Relaxed structures from a DFT study of Re on B's site in BN (F-43m)

They can include metastable forms and reference structures, such as a clean host or a free molecule. Learned potentials proposed many of the starting structures, and made any amorphous part.

A periodic cell (B63N64Re, charge +3, net moment 1 μB), relaxed in DD-RSH-CAM with forces of up to 0.22 eV/Å left:
128
Lattice="-7.2194 0 7.2194 0 7.2194 7.2194 -7.2194 7.2194 0" pbc="T T T"
B -1.889 1.88 0.048
B -3.614 3.606 0.015
B -5.338 5.333 0.048
Re -7.223 7.216 0.034
B -3.629 1.815 1.817
B -5.405 3.593 1.817
B -1.822 3.62 1.817
B -3.598 5.398 1.817
B -1.892 0.018 1.89
B -0.025 1.882 1.891
B -7.202 5.331 1.891
B -5.335 7.195 1.89
N -2.713 2.706 2.706
N -4.514 4.507 2.706
N -6.318 6.311 2.716
N -8.128 8.121 2.716
B -3.615 0.007 3.608
B -1.822 1.815 3.626
B -7.213 3.606 3.608
B -3.614 3.606 3.609
B -0.014 3.607 3.608
B -9.031 5.41 3.631
B -5.405 5.398 3.626
B -1.823 5.396 3.585
B -7.223 7.216 3.634
B -3.612 7.206 3.608
B -5.416 9.023 3.631
N -4.513 2.707 4.504
N -6.318 4.508 4.51
N -2.714 4.506 4.504
N -8.126 6.314 4.513
N -4.516 6.31 4.51
N -9.93 8.122 4.51
N -6.321 8.118 4.513
N -8.129 9.924 4.51
B -5.342 0.032 5.321
B -7.188 1.877 5.321
B -0.039 5.335 5.321
B -1.885 7.181 5.321
B -3.599 1.815 5.4
B -9.024 3.622 5.411
B -5.405 3.62 5.4
B -1.822 3.593 5.4
B -10.817 5.416 5.41
B -7.219 5.415 5.418
B -3.628 5.398 5.4
B -9.024 7.221 5.418
B -5.422 7.212 5.418
B -7.227 9.018 5.418
B -3.63 9.016 5.41
B -5.423 10.811 5.41
N -6.319 2.706 6.309
N -8.124 4.508 6.314
N -4.516 4.508 6.31
N -9.929 6.315 6.313
N -6.321 6.313 6.313
N -2.717 6.31 6.308
N -11.729 8.122 6.308
N -8.126 8.119 6.313
N -4.517 8.117 6.313
N -9.93 9.924 6.31
N -6.322 9.924 6.314
N -8.128 11.726 6.309
B -5.339 1.878 7.188
B -7.221 3.625 7.214
B -3.614 3.607 7.208
B -1.888 5.335 7.188
B -9.023 5.415 7.219
B -5.422 5.414 7.213
B -10.812 7.218 7.214
B -7.223 7.216 7.216
B -3.634 7.214 7.214
B -9.024 9.018 7.213
B -5.423 9.017 7.219
B -7.225 10.808 7.214
N -8.124 2.704 8.12
N -9.93 4.507 8.119
N -6.321 4.508 8.115
N -11.73 6.313 8.121
N -8.126 6.313 8.115
N -4.517 6.314 8.116
N -9.93 8.118 8.116
N -6.321 8.119 8.115
N -2.717 8.119 8.121
N -11.716 9.942 8.121
N -8.125 9.924 8.115
N -4.516 9.925 8.119
N -9.95 11.709 8.121
N -6.322 11.728 8.12
N -13.393 8.25 8.276
N -8.273 13.401 8.276
B -5.418 3.624 9.024
B -7.227 5.414 9.014
B -3.633 5.411 9.025
B -9.025 7.213 9.014
B -5.422 7.22 9.014
B -10.814 9.021 9.025
B -7.22 9.018 9.014
B -9.029 10.808 9.024
N -8.129 4.506 9.917
N -9.932 6.31 9.918
N -6.321 6.314 9.915
N -8.126 8.119 9.915
N -4.515 8.123 9.918
N -13.538 9.946 9.948
N -9.93 9.923 9.922
N -6.318 9.926 9.918
N -11.736 11.728 9.922
N -8.128 11.706 9.948
N -11.71 8.12 9.95
N -9.956 13.531 9.95
B -5.418 5.412 10.806
B -7.223 7.216 10.795
B -9.028 9.021 10.806
B -5.404 9.036 10.805
B -10.833 10.826 10.828
N -8.134 6.304 11.702
N -9.95 8.118 11.704
N -6.312 8.129 11.702
N -11.734 9.925 11.733
N -8.125 9.941 11.705
N -13.54 11.711 11.705
N -9.931 11.727 11.733
N -11.716 13.534 11.704
N -8.22 8.2 13.356
N -13.446 13.452 13.356
N -9.938 9.93 13.53
N -11.728 11.721 13.53

A periodic cell (B63N64Re, charge +2, net moment 2 μB), relaxed in DD-RSH-CAM:
128
Lattice="-7.2194 0 7.2194 0 7.2194 7.2194 -7.2194 7.2194 0" pbc="T T T"
B -1.874 1.872 0.002
B -3.61 3.609 0.005
B -5.347 5.345 0.002
Re -7.219 7.219 0.027
B -3.621 1.812 1.814
B -5.407 3.598 1.814
B -1.814 3.619 1.814
B -3.6 5.405 1.814
B -1.878 0.003 1.874
B -0.003 1.876 1.874
B -5.342 7.214 1.874
N -2.709 2.708 2.706
N -4.511 4.51 2.707
N -6.319 6.317 2.708
N -8.121 8.12 2.708
B -3.612 0.004 3.611
B -5.407 1.812 3.599
B -1.814 1.813 3.619
B -7.215 3.607 3.611
B -3.61 3.609 3.61
B -0.005 3.61 3.611
B -9.027 5.411 3.627
B -5.406 5.405 3.619
B -1.813 5.406 3.599
B -7.22 7.218 3.624
B -3.609 7.213 3.611
B -5.412 9.026 3.627
N -4.511 2.708 4.508
N -6.316 4.512 4.51
N -2.709 4.51 4.508
N -8.122 6.316 4.511
N -4.513 6.314 4.51
N -9.926 8.123 4.51
N -6.318 8.121 4.512
N -8.124 9.925 4.51
B -5.35 0.005 5.347
B -7.215 1.868 5.347
B -0.005 5.349 5.347
B -1.871 7.213 5.346
B -3.599 1.813 5.405
B -9.027 3.625 5.412
B -5.406 3.619 5.405
B -1.814 3.599 5.405
B -10.813 5.411 5.413
B -7.217 5.417 5.417
B -3.621 5.405 5.406
B -9.022 7.221 5.417
B -5.418 7.215 5.417
B -7.223 9.02 5.417
B -3.626 9.025 5.413
B -5.413 10.812 5.413
N -6.317 2.712 6.314
N -8.122 4.513 6.315
N -4.513 4.512 6.312
N -9.925 6.316 6.315
N -6.318 6.316 6.315
N -2.713 6.315 6.314
N -11.726 8.122 6.314
N -8.122 8.121 6.315
N -4.515 8.12 6.315
N -9.926 9.925 6.312
N -6.318 9.923 6.315
N -8.123 11.726 6.314
B -5.345 1.874 7.211
B -7.219 3.624 7.218
B -3.61 3.609 7.213
B -1.876 5.343 7.212
B -9.021 5.417 7.222
B -5.418 5.416 7.216
B -10.814 7.219 7.218
B -7.22 7.218 7.219
B -3.626 7.218 7.219
B -9.022 9.021 7.216
B -5.418 9.02 7.222
B -7.221 10.813 7.218
N -8.122 2.711 8.119
N -9.927 4.512 8.121
N -6.317 4.513 8.119
N -11.727 6.316 8.119
N -8.122 6.316 8.119
N -4.515 6.316 8.119
N -9.925 8.121 8.119
N -6.318 8.12 8.119
N -2.713 8.121 8.119
N -8.122 9.924 8.12
N -4.513 9.925 8.121
N -11.706 9.952 8.124
N -9.954 11.704 8.124
N -6.318 11.726 8.119
N -13.375 8.279 8.272
N -8.283 13.377 8.272
B -5.412 3.627 9.027
B -7.223 5.417 9.021
B -3.628 5.411 9.027
B -9.022 7.216 9.021
B -5.418 7.221 9.021
B -10.811 9.026 9.027
B -7.217 9.02 9.021
B -9.028 10.81 9.027
B -7.217 12.56 9.094
N -8.124 4.512 9.924
N -9.926 6.314 9.924
N -6.318 6.316 9.922
N -8.122 8.121 9.922
N -4.513 8.123 9.924
N -9.926 9.925 9.925
N -6.316 9.925 9.924
N -11.733 11.731 9.925
N -11.705 8.123 9.951
N -13.535 9.952 9.95
N -8.124 11.704 9.951
N -9.954 13.533 9.951
B -5.413 5.412 10.813
B -7.22 7.218 10.813
B -9.027 9.025 10.813
B -10.83 10.828 10.83
N -8.123 6.315 11.723
N -9.95 8.123 11.707
N -6.317 8.122 11.722
N -11.732 9.925 11.731
N -8.124 9.947 11.708
N -13.535 11.708 11.707
N -9.927 11.731 11.73
N -11.71 13.533 11.707
N -8.266 8.262 13.385
N -13.393 13.394 13.385
N -9.95 9.949 13.533
N -11.709 11.708 13.533

A periodic cell (B63N64Re, charge +1, net moment 1 μB), relaxed in DD-RSH-CAM with forces of up to 0.35 eV/Å left:
128
Lattice="-7.2194 0 7.2194 0 7.2194 7.2194 -7.2194 7.2194 0" pbc="T T T"
Re -7.215 7.217 0.014
B -1.808 3.611 1.806
B -3.602 5.407 1.807
N -2.707 2.704 2.703
N -4.511 4.508 2.703
N -6.318 6.317 2.704
N -8.119 8.114 2.704
B -1.809 1.806 3.613
B -3.609 3.606 3.607
B 0 3.607 3.608
B -9.029 5.407 3.623
B -5.41 5.406 3.613
B -1.808 5.407 3.602
B -7.219 7.216 3.614
B -3.608 7.216 3.608
B -5.409 9.024 3.623
N -4.511 2.704 4.507
N -6.315 4.508 4.508
N -2.707 4.508 4.507
N -8.121 6.313 4.509
N -4.513 6.312 4.508
N -9.924 8.12 4.508
N -6.316 8.118 4.509
N -8.122 9.923 4.508
B -3.602 1.806 5.407
B -9.028 3.62 5.409
B -5.41 3.611 5.408
B -1.808 3.601 5.408
B -10.813 5.407 5.409
B -7.217 5.412 5.414
B -3.616 5.407 5.407
B -9.021 7.218 5.413
B -5.417 7.213 5.413
B -7.221 9.02 5.414
B -3.626 9.025 5.408
B -5.41 10.813 5.409
N -6.319 2.704 6.316
N -8.121 4.51 6.312
N -4.513 4.509 6.31
N -9.922 6.313 6.312
N -6.317 6.313 6.313
N -2.713 6.315 6.313
N -11.724 8.117 6.313
N -8.12 8.118 6.313
N -4.516 8.119 6.312
N -9.924 9.923 6.31
N -6.317 9.922 6.312
N -8.119 11.728 6.316
B -7.218 3.612 7.217
B -3.609 3.606 7.215
B -9.021 5.412 7.219
B -5.417 5.412 7.215
B -10.817 7.216 7.217
B -7.219 7.216 7.217
B -3.621 7.215 7.216
B -9.021 9.02 7.215
B -5.417 9.02 7.219
B -12.571 9.08 7.229
B -7.219 10.82 7.217
B -3.609 10.825 7.217
B -9.086 12.57 7.229
N -8.119 2.704 8.113
N -9.924 4.508 8.118
N -6.316 4.51 8.117
N -11.723 6.314 8.116
N -8.12 6.314 8.117
N -4.516 6.313 8.118
N -9.922 8.119 8.118
N -6.317 8.118 8.117
N -2.714 8.117 8.116
N -8.121 9.922 8.117
N -4.513 9.924 8.118
N -11.7 9.952 8.122
N -9.957 11.698 8.123
N -6.319 11.728 8.113
N -13.356 8.276 8.279
N -8.301 13.373 8.281
B -5.41 3.621 9.026
B -7.221 5.412 9.02
B -3.627 5.407 9.027
B -9.021 7.214 9.02
B -5.417 7.218 9.02
B -10.811 9.025 9.027
B -7.217 9.02 9.02
B -3.617 9.025 9.026
B -9.028 10.811 9.026
B -5.41 10.821 9.026
B -12.567 7.232 9.084
B -14.423 9.076 9.077
B -7.233 12.573 9.078
B -9.09 14.419 9.084
N -8.122 4.509 9.922
N -9.924 6.312 9.922
N -6.316 6.313 9.92
N -8.121 8.119 9.92
N -4.513 8.12 9.922
N -13.533 9.949 9.949
N -9.925 9.924 9.923
N -6.316 9.923 9.922
N -11.733 11.728 9.924
N -8.125 11.701 9.949
N -11.698 8.122 9.953
N -9.959 13.529 9.953
B -5.41 5.408 10.813
B -7.219 7.216 10.819
B -3.61 7.216 10.827
B -9.028 9.024 10.813
B -5.411 9.025 10.821
B -10.829 10.825 10.827
B -7.218 10.825 10.827
N -8.12 6.316 11.724
N -9.956 8.122 11.699
N -6.318 8.115 11.724
N -11.732 9.924 11.728
N -8.125 9.948 11.702
N -13.532 11.703 11.702
N -9.926 11.727 11.728
N -11.701 13.53 11.699
B -9.084 7.233 12.571
B -7.234 9.073 12.577
B -14.423 12.578 12.578
B -12.573 14.419 12.571
N -8.292 8.272 13.372
N -13.366 13.381 13.374
N -9.956 9.951 13.529
N -11.701 11.7 13.53
B -9.086 9.08 14.417
B -12.571 12.571 14.417

A periodic cell (B63N64Re), relaxed in DD-RSH-CAM with forces of up to 0.14 eV/Å left:
128
Lattice="-7.2194 0 7.2194 0 7.2194 7.2194 -7.2194 7.2194 0" pbc="T T T"
B -3.608 1.809 1.803
B -5.411 3.612 1.803
N -2.703 2.711 2.703
N -4.509 4.517 2.703
N -6.318 6.325 2.706
N -8.114 8.122 2.706
B -3.606 0.001 3.607
B -5.411 1.809 3.606
B -1.802 1.809 3.61
B -7.22 3.614 3.607
B -3.606 3.614 3.608
B -9.026 5.413 3.62
B -5.411 5.418 3.61
B -7.216 7.223 3.609
N -4.509 2.711 4.508
N -6.313 4.517 4.509
N -2.703 4.517 4.508
N -8.119 6.321 4.51
N -4.51 6.321 4.509
N -9.923 8.127 4.509
N -6.313 8.127 4.51
N -8.119 9.93 4.509
B -3.605 1.81 5.412
B -9.027 3.627 5.406
B -5.411 3.616 5.412
B -1.802 3.612 5.412
B -10.812 5.412 5.406
B -7.215 5.419 5.413
B -3.608 5.418 5.412
B -9.02 7.224 5.413
B -5.412 7.222 5.413
B -7.217 9.027 5.413
N -6.319 2.715 6.317
N -8.12 4.519 6.312
N -4.51 4.517 6.311
N -9.921 6.32 6.311
N -6.314 6.321 6.313
N -2.707 6.326 6.316
N -11.726 8.121 6.317
N -8.118 8.125 6.313
N -4.511 8.127 6.312
N -9.922 9.93 6.312
N -6.313 9.928 6.312
N -8.113 11.733 6.317
Re -7.216 0.005 7.21
B -10.826 3.614 7.213
B -7.216 3.616 7.217
B -3.607 3.614 7.22
B -9.02 5.42 7.218
B -5.412 5.419 7.216
B -10.824 7.224 7.217
B -7.216 7.224 7.217
B -3.608 7.224 7.217
B -9.021 9.028 7.216
B -5.412 9.027 7.218
B -12.583 9.077 7.247
B -7.216 10.832 7.217
B -9.069 12.591 7.247
N -8.114 2.714 8.113
N -9.922 4.517 8.118
N -6.312 4.519 8.118
N -11.726 6.325 8.113
N -8.118 6.322 8.117
N -4.511 6.321 8.118
N -9.922 8.127 8.118
N -6.314 8.126 8.117
N -2.707 8.123 8.113
N -8.119 9.929 8.118
N -4.51 9.93 8.118
N -11.696 9.963 8.123
N -9.955 11.704 8.122
N -6.317 11.733 8.113
N -13.36 8.3 8.294
N -8.291 13.368 8.293
B -9.021 3.615 9.022
B -5.406 3.627 9.027
B -10.824 5.419 9.022
B -7.217 5.42 9.021
B -3.619 5.414 9.027
B -9.021 7.223 9.021
B -5.411 7.225 9.021
B -10.813 9.034 9.028
B -7.215 9.028 9.021
B -9.026 10.821 9.027
B -12.583 7.254 9.072
B -14.404 9.077 9.073
B -7.248 12.59 9.072
B -9.069 14.412 9.072
N -8.119 4.517 9.921
N -9.922 6.32 9.921
N -6.312 6.32 9.92
N -8.12 8.127 9.92
N -4.51 8.127 9.922
N -9.923 9.931 9.922
N -6.313 9.93 9.922
N -11.727 11.735 9.922
N -11.696 8.13 9.954
N -13.529 9.963 9.955
N -8.122 11.704 9.954
N -9.955 13.536 9.954
B -7.213 3.613 10.826
B -9.021 5.419 10.825
B -5.405 5.412 10.813
B -10.826 7.227 10.826
B -7.216 7.224 10.825
B -12.625 9.034 10.839
B -9.027 9.034 10.813
B -10.826 10.833 10.826
N -8.114 6.326 11.725
N -9.956 8.131 11.694
N -6.318 8.122 11.725
N -11.728 9.931 11.727
N -8.123 9.963 11.695
N -13.528 11.702 11.694
N -9.923 11.735 11.726
N -11.695 13.536 11.694
B -9.073 7.257 12.582
B -10.839 9.034 12.626
B -7.25 9.08 12.582
B -12.625 10.819 12.626
B -14.402 12.585 12.581
B -12.579 14.41 12.581
N -8.297 8.305 13.356
N -13.353 13.36 13.354
N -9.956 9.964 13.528
N -11.695 11.702 13.528
B -9.074 9.081 14.402
B -12.578 12.585 14.402

A periodic cell (B63N64Re, charge -1, net moment 1 μB), relaxed in DD-RSH-CAM with forces of up to 0.30 eV/Å left:
128
Lattice="-7.2194 0 7.2194 0 7.2194 7.2194 -7.2194 7.2194 0" pbc="T T T"
N -2.703 2.705 2.707
N -4.508 4.511 2.709
N -6.316 6.318 2.714
N -8.112 8.115 2.714
B -5.413 1.802 3.615
B -3.606 3.608 3.613
B -9.025 5.412 3.614
B -5.415 5.418 3.611
B -1.8 5.416 3.616
B -7.214 7.217 3.61
B -9.016 9.018 3.611
N -4.509 2.705 4.515
N -6.314 4.514 4.512
N -2.702 4.512 4.516
N -8.119 6.316 4.513
N -4.511 6.317 4.511
N -9.921 8.12 4.512
N -6.313 8.122 4.513
N -8.118 9.924 4.512
B -9.035 3.63 5.406
B -5.414 3.611 5.418
B -10.818 5.408 5.411
B -7.217 5.415 5.414
B -3.607 5.417 5.418
B -9.021 7.218 5.415
B -5.412 7.22 5.414
B -10.824 9.019 5.42
B -7.215 9.024 5.414
B -9.016 10.826 5.42
N -6.323 2.713 6.317
N -8.121 4.516 6.314
N -4.511 4.514 6.315
N -9.92 6.315 6.316
N -6.315 6.318 6.316
N -2.709 6.327 6.317
N -11.717 8.112 6.322
N -8.117 8.12 6.316
N -4.513 8.125 6.313
N -9.921 9.924 6.316
N -6.311 9.923 6.315
N -8.109 11.719 6.322
B -7.22 3.61 7.222
B -9.023 5.414 7.221
B -5.412 5.415 7.22
B -10.824 7.215 7.225
B -7.216 7.219 7.221
B -3.606 7.223 7.222
B -9.021 9.023 7.222
B -5.411 9.025 7.221
B -10.826 10.829 7.225
B -7.212 10.826 7.224
B -12.599 9.042 7.257
B -9.04 12.598 7.258
N -8.12 2.718 8.116
N -9.923 4.514 8.123
N -6.315 4.516 8.121
N -11.718 6.316 8.121
N -8.118 6.318 8.121
N -4.512 6.318 8.121
N -9.92 8.121 8.123
N -6.314 8.121 8.12
N -2.713 8.123 8.116
N -8.119 9.922 8.122
N -4.511 9.926 8.123
N -11.701 9.955 8.122
N -9.953 11.703 8.122
N -6.313 11.719 8.121
N -13.371 8.264 8.283
N -8.259 13.368 8.285
B -9.019 3.612 9.025
B -10.824 5.417 9.024
B -7.218 5.415 9.027
B -12.607 7.24 9.049
B -9.022 7.219 9.027
B -5.412 7.221 9.027
B -10.821 9.029 9.026
B -7.216 9.024 9.026
B -3.609 9.022 9.025
B -12.628 10.836 9.027
B -9.025 10.824 9.027
B -5.414 10.826 9.024
B -10.833 12.631 9.027
B -7.237 12.607 9.049
B -14.403 9.041 9.053
B -9.036 14.404 9.053
N -8.12 4.515 9.928
N -9.922 6.316 9.927
N -6.315 6.318 9.926
N -11.705 8.125 9.947
N -8.12 8.123 9.924
N -4.512 8.122 9.927
N -9.928 9.931 9.919
N -6.314 9.924 9.926
N -13.532 9.953 9.949
N -11.729 11.732 9.922
N -8.121 11.707 9.948
N -9.95 13.535 9.95
B -10.838 7.228 10.818
B -7.217 7.221 10.838
B -12.629 9.029 10.833
B -9.033 9.037 10.808
B -14.429 10.825 10.826
B -10.829 10.832 10.826
B -7.224 10.841 10.818
B -12.625 12.628 10.819
B -10.823 14.431 10.827
N -8.116 6.325 11.736
N -9.975 8.132 11.678
N -6.321 8.119 11.735
N -11.733 9.93 11.725
N -8.127 9.979 11.677
N -13.528 11.698 11.695
N -9.926 11.736 11.725
N -11.696 13.531 11.696
B -9.097 7.262 12.569
B -10.846 9.04 12.625
B -7.256 9.101 12.57
B -12.624 10.822 12.63
B -14.387 12.583 12.613
B -12.583 14.39 12.615
N -8.377 8.386 13.293
N -13.34 13.339 13.381
N -9.976 9.979 13.533
N -11.698 11.701 13.534
Re -7.301 7.295 14.3
B -9.082 9.087 14.414
B -10.835 10.838 14.431
B -12.597 12.598 14.419

A periodic cell (B63N64Re, charge -2), relaxed in DD-RSH-CAM:
128
Lattice="-7.2194 0 7.2194 0 7.2194 7.2194 -7.2194 7.2194 0" pbc="T T T"
B -5.348 5.353 0.032
B -3.61 1.808 1.81
B -5.42 3.608 1.814
B -7.248 5.435 1.819
N -2.709 2.715 2.715
N -4.514 4.52 2.716
N -6.324 6.329 2.728
N -8.125 8.131 2.725
B -5.421 1.813 3.612
B -7.23 3.617 3.618
B -3.613 3.619 3.621
B -9.026 5.415 3.616
B -5.422 5.428 3.618
B -10.811 7.22 3.6
B -7.222 7.228 3.615
B -9.021 9.027 3.618
N -4.514 2.717 4.52
N -6.319 4.521 4.52
N -2.711 4.52 4.52
N -8.124 6.322 4.52
N -4.515 6.325 4.52
N -9.922 8.13 4.516
N -6.317 8.13 4.52
N -8.125 9.928 4.516
B -5.334 0.027 5.344
B -0.024 5.343 5.348
B -7.254 1.823 5.438
B -9.027 3.614 5.417
B -5.422 3.617 5.429
B -10.815 5.407 5.413
B -7.222 5.419 5.421
B -3.611 5.427 5.429
B -9.026 7.225 5.42
B -5.413 7.228 5.42
B -10.823 9.033 5.428
B -7.219 9.032 5.42
B -9.027 10.828 5.428
N -6.324 2.73 6.329
N -8.124 4.521 6.322
N -4.514 4.521 6.324
N -9.922 6.321 6.32
N -6.318 6.324 6.324
N -2.723 6.33 6.329
N -11.708 8.137 6.32
N -8.121 8.127 6.323
N -4.515 8.13 6.322
N -9.926 9.931 6.323
N -6.315 9.928 6.32
N -8.132 11.712 6.32
B -10.81 3.597 7.22
B -7.223 3.614 7.23
B -9.026 5.418 7.227
B -5.413 5.419 7.23
B -10.829 7.226 7.23
B -7.22 7.226 7.228
B -3.608 7.228 7.23
B -9.027 9.033 7.229
B -5.412 9.032 7.227
B -10.829 10.835 7.237
B -7.221 10.834 7.23
B -12.649 9.039 7.257
B -9.031 12.655 7.256
N -8.125 2.726 8.131
N -9.922 4.516 8.131
N -6.317 4.521 8.13
N -11.704 6.318 8.137
N -8.122 6.324 8.127
N -4.515 6.322 8.129
N -9.924 8.13 8.13
N -6.318 8.128 8.127
N -2.719 8.131 8.131
N -8.124 9.93 8.13
N -4.51 9.927 8.131
N -11.71 9.954 8.127
N -9.948 11.716 8.127
N -6.312 11.708 8.137
N -13.441 8.284 8.283
N -8.275 13.446 8.282
B -9.021 3.617 9.029
B -10.822 5.426 9.034
B -7.22 5.418 9.033
B -9.027 7.227 9.035
B -5.412 7.225 9.033
B -12.65 7.254 9.038
B -10.83 9.034 9.036
B -7.221 9.033 9.035
B -12.629 10.833 9.033
B -9.028 10.836 9.036
B -10.828 12.634 9.033
B -14.422 9.05 9.052
B -9.043 14.428 9.051
N -8.125 4.517 9.928
N -9.927 6.323 9.933
N -6.315 6.32 9.927
N -8.124 8.13 9.93
N -4.511 8.131 9.928
N -9.926 9.932 9.932
N -6.317 9.933 9.933
N -11.728 11.734 9.927
N -11.71 8.128 9.953
N -13.537 9.952 9.951
N -8.122 11.716 9.953
N -9.945 13.542 9.95
B -9.027 5.427 10.831
B -10.83 7.236 10.837
B -7.221 7.226 10.837
B -12.629 9.032 10.835
B -9.029 9.035 10.837
B -14.434 10.817 10.819
B -10.826 10.832 10.834
B -12.623 12.628 10.824
N -8.132 6.319 11.711
N -9.949 8.129 11.715
N -6.313 8.136 11.711
N -11.729 9.927 11.733
N -8.123 9.955 11.715
N -13.544 11.677 11.676
N -9.921 11.734 11.733
N -11.671 13.548 11.677
B -10.828 9.033 12.637
B -12.622 10.822 12.632
B -9.035 7.259 12.657
N -13.203 13.206 13.213
N -8.283 8.29 13.443
N -9.947 9.953 13.543
N -11.669 11.675 13.551
Re -14.214 14.224 14.214
B -9.046 9.053 14.429

A periodic cell (B63N64Re, charge -3, net moment 1 μB), relaxed in DD-RSH-CAM with forces of up to 0.23 eV/Å left:
128
Lattice="-7.2194 0 7.2194 0 7.2194 7.2194 -7.2194 7.2194 0" pbc="T T T"
N -2.703 2.71 2.7
N -4.51 4.518 2.7
N -6.319 6.326 2.706
N -8.114 8.121 2.707
B -3.608 3.612 3.606
B -5.426 5.418 3.605
B -7.22 7.22 3.601
B -9.022 9.014 3.605
N -4.506 2.714 4.506
N -6.318 4.516 4.507
N -2.701 4.52 4.508
N -8.121 6.319 4.505
N -4.513 6.321 4.505
N -9.923 8.122 4.506
N -6.313 8.127 4.507
N -8.119 9.926 4.505
B -5.421 3.615 5.414
B -7.221 5.41 5.405
B -3.608 5.424 5.416
B -9.03 7.219 5.405
B -5.412 7.224 5.408
B -10.825 9.018 5.414
B -7.216 9.027 5.408
B -9.016 10.831 5.416
B -5.684 0.214 5.695
B -7.004 1.535 5.696
N -8.118 4.518 6.304
N -4.506 4.523 6.309
N -9.922 6.322 6.304
N -6.315 6.323 6.31
N -2.719 6.326 6.313
N -8.117 8.125 6.31
N -4.515 8.127 6.308
N -9.917 9.933 6.309
N -6.312 9.924 6.308
N -8.114 11.719 6.312
N -6.269 2.748 6.351
N -11.692 8.17 6.35
B -7.212 3.613 7.208
B -9.024 5.416 7.202
B -5.409 5.419 7.218
B -10.827 7.228 7.208
B -7.216 7.224 7.216
B -3.608 7.226 7.219
B -9.021 9.03 7.217
B -5.411 9.029 7.217
B -10.822 10.837 7.224
B -7.213 10.831 7.219
B -12.569 9.091 7.283
B -9.051 12.607 7.259
N -8.118 2.724 8.111
N -9.922 4.519 8.115
N -6.312 4.525 8.12
N -11.718 6.323 8.11
N -8.117 6.323 8.114
N -4.513 6.321 8.116
N -9.915 8.128 8.12
N -6.315 8.125 8.113
N -2.724 8.125 8.115
N -8.119 9.927 8.116
N -4.512 9.927 8.118
N -11.681 9.978 8.138
N -9.954 11.705 8.109
N -6.315 11.715 8.115
N -13.352 8.311 8.296
N -8.304 13.351 8.292
B -9.016 3.617 9.014
B -10.823 5.425 9.014
B -7.208 5.425 9.026
B -9.015 7.232 9.026
B -5.409 7.224 9.029
B -12.61 7.255 9.043
B -14.405 9.05 9.043
B -10.813 9.044 9.028
B -7.216 9.03 9.029
B -3.613 9.014 9.02
B -12.616 10.846 9.028
B -9.027 10.832 9.027
B -5.425 10.826 9.02
B -10.827 12.633 9.027
B -7.259 12.617 9.032
B -9.039 14.401 9.031
N -8.117 4.522 9.923
N -9.919 6.323 9.923
N -6.309 6.322 9.918
N -11.7 8.127 9.948
N -8.118 8.13 9.919
N -4.508 8.124 9.916
N -9.933 9.931 9.905
N -6.316 9.931 9.916
N -13.532 9.96 9.948
N -11.728 11.726 9.905
N -8.115 11.715 9.935
N -9.943 13.544 9.934
B -9.011 5.429 10.834
B -10.829 7.237 10.821
B -7.198 7.242 10.837
B -12.624 9.035 10.828
B -5.418 9.022 10.821
B -9.01 9.073 10.831
B -14.422 10.829 10.82
B -10.819 10.84 10.816
B -7.262 10.815 10.839
B -12.586 12.649 10.83
B -9.032 12.627 10.819
B -10.844 14.397 10.838
N -8.194 10.015 11.638
N -11.644 13.465 11.638
N -8.106 6.333 11.739
N -9.969 8.134 11.683
N -6.298 8.141 11.668
N -11.73 9.929 11.718
N -13.526 11.689 11.681
N -9.923 11.736 11.718
B -9.091 7.281 12.592
B -10.834 9.043 12.621
B -12.617 10.825 12.621
B -9.017 10.824 12.581
B -14.379 12.566 12.59
B -10.835 12.642 12.581
N -8.387 8.342 13.348
N -13.317 13.266 13.343
N -9.971 9.973 13.528
N -11.686 11.687 13.527
Re -7.181 7.255 14.323
B -9.078 9.069 14.401
B -10.826 10.833 14.415
B -12.591 12.578 14.4
